DFT results

[HSE06 hybrid DFT] Y6Ge3Se2S [C2/m], +1.5% biaxial strain in the (001) plane, other dimensions held: density of states within about 0.4 eV of the Fermi level = 0.143 states/eV per atom, energy relative to the unstrained cell = 5.573 meV/atom, mean in-plane stress, positive in tension = 2.392 GPa
[DFT (PBEsol)] Ti4IrAg [P4/mmm, #123]: phonon-limited resistivity at 300 K = 23.2 μΩ cm
[DFT (PBEsol)] CdZnIn4O8 [R3m, #160]: bulk modulus = 146 GPa
[QSGW] VRhSn [F-43m, #216]: calculated band gap = 0.87 eV
[DFT (PBEsol)] TiRhCu [C2/c, #15]: density of states within about 0.2 eV of the Fermi level = 0.496 states/eV per atom, shear modulus (Hill average) = 46.03 GPa, Young's modulus (Hill average) = 128.0 GPa, Poisson's ratio (Hill average) = 0.390, longitudinal speed of sound in a polycrystal = 5.406 km/s, transverse speed of sound in a polycrystal = 2.297 km/s
[r2SCAN meta-GGA] Zr3P4 [I-43d]: formation energy = -1.24 eV/atom
[MACE-MPA-0 (machine-learned potential)] TiMo3Si2C6 [P3m1, #156], uniaxial strain ∥ [0001]: +1.5%, transverse dimensions constant: lowest optical phonon at the zone centre (negative if imaginary) = -116.8 cm⁻¹
[DFT (PBEsol)] Fr2MoCuI6 [Fm-3m, #225] (remark: not the ground state): lowest optical phonon at the zone centre (negative if imaginary) = 16.16 cm⁻¹
[r2SCAN meta-GGA] K2In2SiGe3O12 [P1, #1]: mean electronic relative permittivity = 3.185, long-wavelength refractive index (mean over directions) = 1.785
[SCAN+rVV10] NaKAuAs [Ama2, #40]: hole mass (harmonic mean over directions) = 0.695 m_e
[r2SCAN meta-GGA] LaGe5 [Immm], +2.25% biaxial strain in the (100) plane, other dimensions held: lowest optical phonon at the zone centre (negative if imaginary) = 67.92 cm⁻¹
[N12] RhSn2 [Fm-3m, #225], +2% biaxial strain parallel to (001), zero out-of-plane strain: lowest optical phonon at the zone centre (negative if imaginary) = 131.2 cm⁻¹
[HSE12+SOC] Hf2TaNb3N6 [R32, #155]: density of states within about 0.4 eV of the Fermi level = 0.232 states/eV per atom
[r2SCAN+D3(BJ)-ATM] HfSn4S6Se4 [P3m1, #156], (0001) biaxial strain, ε = -0.75%: energy relative to the unstrained cell = 1.315 meV/atom, mean in-plane stress, positive in tension = -1.173 GPa
[rVV10] Sn3STe3Se2 [P1, #1]: density = 5.899 g/cm³, mean distance to the nearest neighbour = 2.829 Å, lattice constant a = 7.035 Å, lattice constant b = 7.163 Å, lattice constant c = 7.183 Å, mean distance from the Sn site to its 6 nearest neighbours = 2.951 Å
[GFN1-xTB (tight binding)] Ga2Al2As3Sb [Cmm2, #35]: volume = 23.9 Å³/atom
[DFT (PBEsol)] Ga2S2Te [I41md], -0.75% biaxial strain in the (110) plane: static dielectric constant = 9.6
[AM05] SrAl2Te4 [I422, #97] (remark: doubtful: it includes the strain energy of another functional's geometry): formation energy = -0.78 eV/atom
[HSE06 hybrid DFT] Ba3Se2Te [P-3m1, #164], in the unit cell of Sr3Se2Te: calculated smallest direct gap = 2.383 eV
[GW (G0W0 from HSE06)] K2NiF4-type barium orthostannate, under uniaxial strain of +1.5% in the [100] direction: calculated smallest direct gap = 5.288 eV
[DFT (PBEsol)] CdZn7Te8 [P3m1, #156]: lowest optical phonon at the zone centre (negative if imaginary) = 18.83 cm⁻¹
[PBEsol+SOC] LiFeF6 [R-3, #148]: net magnetic moment = 0.37 μB/atom
[HSE06 hybrid DFT] magnesium germanium nitride [R3m, #160], under uniaxial strain of +0.5% in the [0001] direction: calculated smallest direct gap = 1.508 eV, energy relative to the unstrained cell = 0.279 meV/atom, uniaxial stress, positive in tension = 1.513 GPa; vs lab value: MgGeN2 (Pna21): band gap 4.28 eV (film, optical transmittance)
[r2SCAN meta-GGA] Ni2AgCuIn2 [P3m1, #156]: lattice constant a = 4.355 Å, lattice constant c = 5.504 Å, density = 9.523 g/cm³, mean distance to the nearest neighbour = 2.614 Å, shortest distance from Cu to its first shell of neighbours = 2.546 Å, longest distance from Cu to its first shell of neighbours = 3.217 Å
[r2SCAN meta-GGA] CuAuSn [F-43m]: density of states within about 0.2 eV of the Fermi level = 0.326 states/eV per atom, mean Fermi velocity = 12.65 10⁵ m/s, shear modulus (Hill average) = 18.06 GPa, Young's modulus (Hill average) = 51.10 GPa, elastic constant C11 = 121.1 GPa, elastic constant C12 = 89.32 GPa
[DFT (PBEsol)] Al5PSb4 [R3m]: bulk modulus = 58 GPa
[mBEEF] ScSb3Se2Te4 [R3m, #160] (remark: doubtful: it includes the strain energy of another functional's geometry): formation energy = -0.46 eV/atom
[rev-vdW-DF2] LaRhGe3 [I4mm, #107]: density of states within about 0.2 eV of the Fermi level = 0.315 states/eV per atom
[HSE06 hybrid DFT] LaSbS2F2 [Pmn21, #31], (001) biaxial strain, ε = +2.25%: calculated smallest direct gap = 2.441 eV
[r2SCAN+D3(BJ)] Li2H6PtO6 [P-3], -2.25% biaxial strain in the (0001) plane, other dimensions held: lowest optical phonon at the zone centre (negative if imaginary) = 200.9 cm⁻¹
[MACE-MPA-0 (machine-learned potential)] Cd2HgCu2S5 [R3m, #160]: shear modulus (Hill average) = 17.15 GPa, Young's modulus (Hill average) = 46.63 GPa, elastic constant C11 = 78.01 GPa, elastic constant C12 = 43.03 GPa, elastic constant C13 = 38.04 GPa, elastic constant C33 = 107.0 GPa
[HSE06 hybrid DFT] CrFe4Pd [F-43m, #216]: volume = 14.0 Å³/atom